First-principles data

Crystal  Space group  System  experiment  Functional  Remark  Result
MnPdTe4  -  thin (010)-oriented layer, ~8 Å slab cut parallel to the {11-20} planes of the hexagonal parent structure  -  DFT (PBEsol)  -  lattice constant a 6.871 Å; b-axis lattice constant 12.74 Å; mean nearest-neighbour (NN) spacing 2.602 Å; thickness between the outermost atoms 6.061 Å
hP16-tungsten triboride  -  -  a = 5.199, c = 6.347 Å (hexagonal, 300 K, powder X-ray diffraction)  r2SCAN meta-GGA  -  lattice constant a 5.182 Å; c 6.297 Å
ZrMnGa5  P4/mmm  tantalum at the zirconium position (Ta_Zr), 1-in-4 replacement  -  DFT (PBEsol)  doubtful  lattice constant a 4.079 Å; c 6.664 Å; average nearest-neighbor distance at the 12-coordinate dopant site 2.856 Å; volume change per atom -0.780 %
Cd4HgZn3Se8  P3m1  -  -  r2SCAN meta-GGA  -  lattice constant a 4.201 Å; c 27.83 Å
Mg4IrPtSn2  P-6m2  -  -  r2SCAN meta-GGA  -  lattice constant a 4.566 Å; c 8.564 Å
Ir3InB  Pm-3m  -  -  r2SCAN meta-GGA  -  lattice constant a 4.140 Å
Zr3S2Se4  -  2D slab  -  r2SCAN meta-GGA  -  lattice constant a 3.775 Å; b-axis lattice constant 19.61 Å; thickness between the outermost atoms 3.202 Å
AgCdInSe3  Cm  sodium at the cadmium position (Na_Cd), 1-in-6 replacement  -  r2SCAN meta-GGA  -  lattice constant a 14.36 Å; b-axis lattice constant 4.237 Å; c 6.226 Å; average nearest-neighbor distance at the 4-coordinate dopant site 2.766 Å; volume change per atom 0.220 %
Sn3Si5  I-42m  indium at the tin position (In_Sn) (site 2 of 2), 1-in-15 replacement  -  r2SCAN meta-GGA  -  lattice constant a 5.871 Å; c 11.70 Å; average nearest-neighbor distance at the 4-coordinate dopant site 2.606 Å; volume change per atom -0.025 %
Sr2Bi2O2S3  C2/m  -  -  HSE06 hybrid DFT  -  lattice constant a 13.14 Å; b-axis lattice constant 3.975 Å; c 9.558 Å
In2Al5P2As5  R3m  sulfur at the arsenic position (S_As) (site 1 of 5), 1-in-20 replacement  -  r2SCAN meta-GGA  -  lattice constant a 4.059 Å; c 69.41 Å; average nearest-neighbor distance at the 4-coordinate dopant site 2.478 Å; volume change per atom -0.435 %
Hf2ZrTiN4  P3m1  S substituting for N (next to 6 Hf), 1 in 16  -  r2SCAN meta-GGA  -  lattice constant a 3.136 Å; c 10.87 Å; average nearest-neighbor distance at the 6-coordinate dopant site 2.422 Å; volume change per atom 3.155 %
Cd5S3Te2  Cm  selenium at the sulfur position (Se_S) (site 2 of 3), 1-in-9 replacement  -  r2SCAN meta-GGA  -  lattice constant a 7.547 Å; b-axis lattice constant 4.357 Å; c 18.00 Å; average nearest-neighbor distance at the 4-coordinate dopant site 2.684 Å; volume change per atom 0.854 %
tetragonal zinc phosphide  -  iridium at the zinc position (Ir_Zn) (site 1 of 3), 1-in-24 replacement  -  r2SCAN meta-GGA  -  lattice constant a 8.040 Å; c 11.17 Å; average nearest-neighbor distance at the 3-coordinate dopant site 2.348 Å; volume change per atom -1.230 %
wurtzite-stannite copper zinc germanium sulfide  -  cadmium at the copper position (Cd_Cu), 1-in-8 replacement  -  r2SCAN meta-GGA  -  lattice constant a 7.538 Å; b-axis lattice constant 6.545 Å; c 6.216 Å; average nearest-neighbor distance at the 4-coordinate dopant site 2.511 Å; volume change per atom 3.451 %
HfZr3STe7  P3m1  yttrium at the hafnium position (Y_Hf), 1-in-4 replacement  -  r2SCAN+D3(BJ)  -  lattice constant a 3.957 Å; c 26.49 Å; average nearest-neighbor distance at the 6-coordinate dopant site 2.983 Å; volume change per atom 0.454 %